When tetragonal BaCa$_2$GaO$_4$F (I4/mcm, No. 140) (under biaxial strain of -3% in the (001) plane) is calculated with HSE06, the strain normal to the (001) plane is 1.411 %.

When MnGeS3 (Cmcm) is calculated with HSE06, the calculated band gap is 0.00 eV.

As measured, Ba2BiTaO6 (R-3) has a band gap of 3.2 eV (film, 40 nm, optical absorption). When Ba2BiTaO6 (C2/m) is calculated with CAM-B3LYP, the calculated band gap is 6.45 eV.

We ran HSE06 on monoclinic PbZrTi$_2$O$_7$ (P2$_1$/m, No. 11) (at the lattice parameters of PbHf$_2$ZrO$_7$) and found that its mean distance to the nearest neighbour is 1.946 Å and its mean distance from the Ti site to its 6 nearest neighbours is 2.082 Å.

We ran HSE12 on tetragonal CoNiAl$_2$ (P4/mmm, No. 123) (remark: without LO-TO splitting) and found that its highest zone-center phonon frequency is 407 cm⁻¹.

We ran SevenNet-0 (machine-learned potential) on Ru5Pt3 (C2/m) and found that its volume is 14.7 Å³ per atom.

When tetragonal AcInOSe$_2$ (P4/nmm, No. 129) is calculated with HSE06, the mean electron effective mass is 0.83 electron masses.

When cubic ordered Sc$_{0.25}$Al$_{0.75}$N (P$\bar{4}$3m, No. 215) is calculated with RS-DDH, the calculated smallest direct gap is 5.152 eV.

When orthorhombic MnGaAl$_3$ (Imma, No. 74) (spin polarization neglected) is calculated with SOGGA, the volume is 15.0 Å³ per atom.

We ran HSE06 on Pd4AuCuSn2 (Pmmm) (-4.5% biaxial strain in the (001) plane, other dimensions held) and found that its calculated band gap is 0.00 eV.

When rhombohedral SrCa$_2$Al$_4$O$_9$ (R32, No. 155) is calculated with HSE06, the calculated band gap is 4.82 eV.

When monoclinic ordered ZnS$_{0.25}$Se$_{0.75}$ (Pc, No. 7) is calculated with HSE06, the formation energy is -0.88 eV per atom.

We ran PET-OMAD-S (machine-learned potential) on Ga4Al2N5As (Cm) and found that its lowest optical phonon at the zone centre (negative if imaginary) is 93.10 cm⁻¹.

When monoclinic C$_8$H$_{10}$N$_2$ (P2$_1$/c, No. 14) is calculated with evGW@r2SCAN, the calculated smallest direct gap is 10.62 eV.

When BeZn3Se4 (P-43m) (-3% uniaxial strain along [001]) is calculated with LDA, the calculated smallest direct gap is 1.560 eV.

We ran PBEsol+D3(BJ) on monoclinic AgAlSe$_2$O$_8$ (C2/m, No. 12) (remark: doubtful: it includes the strain energy of another functional's geometry) and found that its formation energy is -1.08 eV per atom.